## AlBN2 in P-6m2
r2SCAN+rVV10 results
density: 2.095 g/cm³
mean distance to the nearest neighbour: 1.650 Å
lattice constant a: 2.859 Å
lattice constant c: 7.368 Å
mean distance from the Al site to its 3 nearest neighbours: 1.650 Å

## TaSnS3Se in P3m1
PBE+D3(BJ) results
density: 6.266 g/cm³
mean distance to the nearest neighbour: 2.558 Å
lattice constant a: 3.469 Å
lattice constant c: 12.07 Å
mean distance from the Sn site to its 6 nearest neighbours: 2.582 Å

## gold (Au) in Fm-3m
PBEsol results
density: 19.26 g/cm³
mean distance to the nearest neighbour: 2.885 Å
lattice constant a: 4.080 Å
mean distance from the Au site to its 12 nearest neighbours: 2.885 Å
experiment: density = 19.32 g/cm³ (fcc, 273 K), a = 4.08 Å (fcc)

## Al7Ge2Si7 in P3m1
r²SCAN results
density: 2.468 g/cm³
mean distance to the nearest neighbour: 2.416 Å
lattice constant a: 3.770 Å
lattice constant c: 29.01 Å
mean distance from the Al site to its 4 nearest neighbours: 2.596 Å

## SiSn in Pm-3m
PBEsol results
density: 5.944 g/cm³
mean distance to the nearest neighbour: 2.987 Å
lattice constant a: 3.449 Å
shortest distance from Sn to another atom: 2.987 Å

## InScN2 in R3m
PBE results
density: 5.080 g/cm³
mean distance to the nearest neighbour: 2.135 Å
lattice constant a: 3.524 Å
lattice constant c: 34.25 Å
mean distance from the Sc site to its 4 nearest neighbours: 2.127 Å

## Pd3Ni3Cd2N2 in P4mm
PBE results
density: 9.397 g/cm³
mean distance to the nearest neighbour: 2.137 Å
lattice constant a: 4.055 Å
lattice constant c: 8.039 Å
mean distance from the Cd site to its 12 nearest neighbours: 2.861 Å

## β-diniobium nitride in P-31m
PBEsol results
density: 8.400 g/cm³
mean distance to the nearest neighbour: 2.145 Å
lattice constant a: 5.258 Å
lattice constant c: 4.949 Å
mean distance from the Nb site to its 3 nearest neighbours: 2.147 Å
experiment: a = 5.267, c = 4.987 Å; Nb2N (phase not stated): density = 8.08 g/cm³